DFT results

r2SCAN gives tetragonal Cu₂CdGeSe₄ ([100] axis strained by +1.6%, remaining dimensions unchanged) (remark: doubtful: the gap is so narrow that the bands may be crossed or inverted) a theoretical bandgap of 0.08 eV. Experiment gives unstrained Cu2CdGeSe4 (tetragonal stannite, I-42m) a band gap of 1.2 eV (single crystal, 300 K, optical absorption). HSE06 gives RhCu₂Al (P4/mmm, No. 123) a theoretical bandgap of 0.00 eV.